At the OFR2 level, ZrAgSn (I4/mmm) (remark: doubtful: it includes the strain energy of another functional's geometry) shows a formation energy of -0.35 eV/atom.
According to rev-vdW-DF2, NbS6SnV (Cm) has a formation energy of -0.78 eV/atom.
At the LDA level, AuBr6CuK2 (I4/mmm) shows a formation energy of -1.11 eV/atom.
At the AM05 level, F3KPt (Pm-3m) shows a formation energy of -1.46 eV/atom.
At the r²SCAN+rVV10 level, MgPb3Sr2 (Cm) shows a formation energy of -0.52 eV/atom.
According to PBEsol, Al3RuTa2 (P63/mmc) has a formation energy of -0.42 eV/atom.
According to MACE-MPA-0 (machine-learned potential), CoIn5Pd4 (P4/mmm) has a formation energy of -0.38 eV/atom.
At the PBEsol level, Ge2Mg2STe3 (P4/mmm) shows a formation energy of -0.51 eV/atom.
At the r²SCAN level, CGeV3 (Cmcm) shows a formation energy of -0.56 eV/atom.
According to HSE06, Li2AgSb (Amm2) (remark: doubtful: it includes the strain energy of another functional's geometry) has a formation energy of -0.23 eV/atom.
At the HSE06 level, SnSrZn (P-6m2) shows a formation energy of -0.53 eV/atom.
According to SCAN, sodium tin trichloride (Pm) has a formation energy of -1.46 eV/atom.
According to r²SCAN, RbZnCoH6 (P312) has a formation energy of -0.16 eV/atom.
At the r²SCAN level, IrO4Rb4 (C2/m) shows a formation energy of -1.36 eV/atom.
At the MACE-MPA-0 (machine-learned potential) level, SbAlO3 (Cm) shows a formation energy of -2.21 eV/atom.
According to TM, Pt2S3Se5W2 (Pm) (remark: doubtful: it includes the strain energy of another functional's geometry) has a formation energy of -0.41 eV/atom.
At the N12 level, S8TaW3 (P-6m2) (remark: doubtful: it includes the strain energy of another functional's geometry) shows a formation energy of -0.86 eV/atom.
According to PET-MAD-S 1.6+D3(BJ) (machine-learned potential), C4H5BrIN3 (P-1) has a formation energy of -0.17 eV/atom.
According to WC, AlGaSb2 (P-4m2) (P-4m2 order with 22% unlike pairs) (remark: doubtful: it includes the strain energy of another functional's geometry) has a formation energy of -0.13 eV/atom.
According to rMS-RPBEl, Pd2Ge3 (P63/mmc) has a formation energy of -0.35 eV/atom.
According to PET-OMat-S (machine-learned potential), CuTlS2 (P-4m2) has a formation energy of -0.23 eV/atom. Measurements on CuTlS2 (I-42d) find a formation enthalpy of -98.61 kJ/mol (298 K, EMF with liquid electrolyte).
At the HSE06 level, BeZrIrAl (F-43m) shows a formation energy of -0.76 eV/atom.
At the SCAN+rVV10 level, AgAl6Co5 (Cmmm) (remark: doubtful: it includes the strain energy of another functional's geometry) shows a formation energy of -0.54 eV/atom.
At the PET-OMat-S (machine-learned potential) level, Sc6Fe3Zn3BC2 (C2/m) shows a formation energy of -0.38 eV/atom.
At the PET-OMAD-S (machine-learned potential) level, Se5TeW3 (Cm) (remark: doubtful: it includes the strain energy of another functional's geometry) shows a formation energy of -0.48 eV/atom.
According to PBE+U, Cd4EuNi (Cmcm) has a formation energy of -0.17 eV/atom.
According to BEEF-vdW, Cu3Ga2Sn (Amm2) (remark: doubtful: it includes the strain energy of another functional's geometry) has a formation energy of 0.09 eV/atom.
At the HSE06 level, Be2P3SbSn2 (C2) shows a formation energy of -0.19 eV/atom.
According to HSE06, AlIn4Sb5 (Cm) has a formation energy of -0.24 eV/atom.
At the r²SCAN level, Bi2HgO4 (C2/m) shows a formation energy of -0.99 eV/atom.
At the MS-PBEl level, CdCu2Se2SiTe2 (C2) shows a formation energy of -0.23 eV/atom.
According to PBEsol, AuCuS (Cmcm) has a formation energy of -0.08 eV/atom.